Computed values

PBEsol gives rock-salt HfN (Fm-3m, cubic) (at 5 GPa) an electronic density of states near the Fermi level (within about 0.2 eV) of 0.295 states/eV per atom, an average electron speed at the Fermi level of 11.21 10⁵ m/s, a free-carrier plasma energy averaged over all directions of 9.437 eV and a directionally averaged resistivity–mean free path product of 6.433 10⁻¹⁶ Ω m². As measured, HfN (Fm-3m) has a plasma energy of 7.3 eV (film, 295 K, Drude-Lorentz fit to published optical spectra). PBEsol gives Ag an electronic density of states near the Fermi level (within about 0.2 eV) of 0.263 states/eV per atom, an average electron speed at the Fermi level of 14.21 10⁵ m/s, a Hill-averaged shear modulus GH of 35.14 GPa, a Young's modulus (Voigt–Reuss–Hill average) of 95.95 GPa, an elastic stiffness c11 of 143.4 GPa and an elastic stiffness c12 of 106.1 GPa. In experiments on it, the shear modulus is 27 GPa (isotropic), the Young's modulus is 75.8 GPa (fcc), the C11 is 120 GPa (fcc, single crystal, 298 K) and the C12 is 93.7 GPa (single crystal, 298 K). r²SCAN predicts that AgSn3 (P-3m1) has an electronic density of states near the Fermi level (within about 0.2 eV) of 0.473 states/eV per atom and an average electron speed at the Fermi level of 9.677 10⁵ m/s. r²SCAN gives HfTiN (Pmn21) an electronic density of states near the Fermi level (within about 0.2 eV) of 0.424 states/eV per atom, a Hill-averaged shear modulus GH of 116.7 GPa, a Young's modulus (Voigt–Reuss–Hill average) of 293.5 GPa, a free-carrier plasma energy averaged over all directions of 3.723 eV, a directionally averaged resistivity–mean free path product of 14.71 10⁻¹⁶ Ω m² and a νH of 0.257. r²SCAN predicts that NaTl-type LiZn has an electronic density of states near the Fermi level (within about 0.2 eV) of 0.292 states/eV per atom, an average electron speed at the Fermi level of 10.66 10⁵ m/s, a free-carrier plasma energy averaged over all directions of 8.063 eV and a directionally averaged resistivity–mean free path product of 8.510 10⁻¹⁶ Ω m². rev-vdW-DF2 gives TaVGe (P3m1, trigonal) an electronic density of states near the Fermi level (within about 0.2 eV) of 0.659 states/eV per atom and an average electron speed at the Fermi level of 3.206 10⁵ m/s. LDA predicts that CaPt5 (P6/mmm, hexagonal) has an electronic density of states near the Fermi level (within about 0.2 eV) of 0.577 states/eV per atom. WC predicts that Pd3Sn (Pm-3m, cubic) (same cell size and shape as Ni3Sn) has an electronic density of states near the Fermi level (within about 0.2 eV) of 0.274 states/eV per atom and an average electron speed at the Fermi level of 3.239 10⁵ m/s. MS2 gives TiTaRu2 (P4/mmm, tetragonal) an electronic density of states near the Fermi level (within about 0.2 eV) of 0.682 states/eV per atom and an average electron speed at the Fermi level of 3.142 10⁵ m/s. PW91 predicts that TiCuAl2 (P3m1, trigonal) has an electronic density of states near the Fermi level (within about 0.2 eV) of 0.733 states/eV per atom. PBEsol predicts that hcp Lu (remark: doubtful: the k-mesh, or the interpolation on it, may be too coarse) has an electronic density of states near the Fermi level (within about 0.2 eV) of 1.633 states/eV per atom. r²SCAN predicts that CsCl-type RuTi has an electronic density of states near the Fermi level (within about 0.2 eV) of 0.234 states/eV per atom, an average electron speed at the Fermi level of 6.995 10⁵ m/s, a Hill-averaged shear modulus GH of 119.4 GPa, a Young's modulus (Voigt–Reuss–Hill average) of 305.4 GPa, an elastic stiffness c11 of 457.6 GPa and an elastic stiffness c12 of 116.5 GPa. optB88-vdW gives Ta (Im-3m, cubic) ((001) in-plane biaxial strain of +0.75%) an electronic density of states near the Fermi level (within about 0.2 eV) of 1.378 states/eV per atom, an average electron speed at the Fermi level of 5.835 10⁵ m/s, a strain energy of 1.422 meV atom⁻¹ and a mean in-plane stress (negative in compression) of 1.590 GPa. PBEsol predicts that YC6 (Pm-3m, cubic) (same cell size and shape as YB6) has an electronic density of states near the Fermi level (within about 0.2 eV) of 0.302 states/eV per atom. r2SCAN+SOC predicts that TaMoN2 (P63/mmc, hexagonal) has an electronic density of states near the Fermi level (within about 0.2 eV) of 0.249 states/eV per atom. PBEsol gives In2NSb (R3m, rhombohedral) an electronic density of states near the Fermi level (within about 0.2 eV) of 0.378 states/eV per atom, a free-carrier plasma energy averaged over all directions of 4.013 eV, an ab-plane unscreened plasma frequency of 4.431 eV, a c-axis Drude plasma frequency of 3.011 eV, a directionally averaged resistivity–mean free path product of 20.08 10⁻¹⁶ Ω m² and an in-plane ρλ product of 17.26 10⁻¹⁶ Ω m². r²SCAN gives AlB2-type ScB2 an electronic density of states near the Fermi level (within about 0.2 eV) of 0.281 states/eV per atom, an average electron speed at the Fermi level of 6.309 10⁵ m/s, a free-carrier plasma energy averaged over all directions of 5.576 eV, an ab-plane unscreened plasma frequency of 5.694 eV, a c-axis Drude plasma frequency of 5.332 eV and a directionally averaged resistivity–mean free path product of 10.57 10⁻¹⁶ Ω m². LDA gives WRuN (R3m, rhombohedral) an electronic density of states near the Fermi level (within about 0.2 eV) of 0.463 states/eV per atom and an average electron speed at the Fermi level of 3.603 10⁵ m/s. PBEsol gives BaCd (Pm-3m, cubic) an electronic density of states near the Fermi level (within about 0.2 eV) of 0.707 states/eV per atom, an average electron speed at the Fermi level of 6.327 10⁵ m/s, a free-carrier plasma energy averaged over all directions of 4.667 eV and a directionally averaged resistivity–mean free path product of 15.17 10⁻¹⁶ Ω m². MS2 predicts that SnGe (P-3m1) has an electronic density of states near the Fermi level (within about 0.2 eV) of 0.226 states/eV per atom and an average electron speed at the Fermi level of 4.727 10⁵ m/s. r²SCAN gives perovskite Ti3AlC an electronic density of states near the Fermi level (within about 0.2 eV) of 0.565 states/eV per atom, a free-carrier plasma energy averaged over all directions of 3.160 eV and a directionally averaged resistivity–mean free path product of 16.29 10⁻¹⁶ Ω m². PBE+D3(BJ) predicts that delta-AuSn (at 4 GPa) has an electronic density of states near the Fermi level (within about 0.2 eV) of 0.322 states/eV per atom and an average electron speed at the Fermi level of 11.52 10⁵ m/s. PBE predicts that TaNi3 (I4/mmm, tetragonal) (same cell size and shape as TaGa3) has an electronic density of states near the Fermi level (within about 0.2 eV) of 0.537 states/eV per atom, an average electron speed at the Fermi level of 3.465 10⁵ m/s and a largest local magnetic moment (spin contribution) of 0.000 μB. PBE gives L12 ZrIr3 an electronic density of states near the Fermi level (within about 0.2 eV) of 0.708 states/eV per atom, an average electron speed at the Fermi level of 5.002 10⁵ m/s, a Hill-averaged shear modulus GH of 153.8 GPa, a Young's modulus (Voigt–Reuss–Hill average) of 387.9 GPa, an elastic stiffness c11 of 408.0 GPa and an elastic stiffness c12 of 202.2 GPa. rev-vdW-DF2 gives WRuSi (F-43m, cubic) an electronic density of states near the Fermi level (within about 0.2 eV) of 0.132 states/eV per atom. AM05 predicts that Hf2CO (R3m, rhombohedral) has an electronic density of states near the Fermi level (within about 0.2 eV) of 0.341 states/eV per atom. PBE predicts that TaP (P-6m2, hexagonal) has an electronic density of states near the Fermi level (within about 0.2 eV) of 0.145 states/eV per atom. r²SCAN gives hcp Mg (P63/mmc, hexagonal) ((0001) in-plane biaxial strain of +1%) an electronic density of states near the Fermi level (within about 0.2 eV) of 0.392 states/eV per atom, a free-carrier plasma energy averaged over all directions of 7.420 eV, an ab-plane unscreened plasma frequency of 7.309 eV, a c-axis Drude plasma frequency of 7.635 eV, a directionally averaged resistivity–mean free path product of 10.39 10⁻¹⁶ Ω m² and an in-plane ρλ product of 10.63 10⁻¹⁶ Ω m². LDA gives RhCuTi2 (P4/mmm, tetragonal) (same cell size and shape as RhCuAl2) an electronic density of states near the Fermi level (within about 0.2 eV) of 1.090 states/eV per atom. r²SCAN predicts that Ta2Si (I4/mcm, tetragonal) (at 12 GPa) has an electronic density of states near the Fermi level (within about 0.2 eV) of 0.482 states/eV per atom, a free-carrier plasma energy averaged over all directions of 3.581 eV, an ab-plane unscreened plasma frequency of 3.269 eV, a c-axis Drude plasma frequency of 4.135 eV, a directionally averaged resistivity–mean free path product of 17.49 10⁻¹⁶ Ω m² and an in-plane ρλ product of 18.96 10⁻¹⁶ Ω m². r²SCAN gives hcp La ((10-10) in-plane biaxial strain of -0.75%) an electronic density of states near the Fermi level (within about 0.2 eV) of 1.751 states/eV per atom, a free-carrier plasma energy averaged over all directions of 4.937 eV, a directionally averaged resistivity–mean free path product of 9.431 10⁻¹⁶ Ω m², a strain energy of 0.606 meV atom⁻¹ and a mean in-plane stress (negative in compression) of -0.379 GPa. PBEsol gives ScMg4 (I4/m, tetragonal) an electronic density of states near the Fermi level (within about 0.2 eV) of 0.791 states/eV per atom, an elastic stiffness c11 of 64.65 GPa, an elastic stiffness c12 of 28.71 GPa, an elastic stiffness c13 of 29.20 GPa, an elastic stiffness c33 of 75.42 GPa and an elastic stiffness c44 of 31.13 GPa.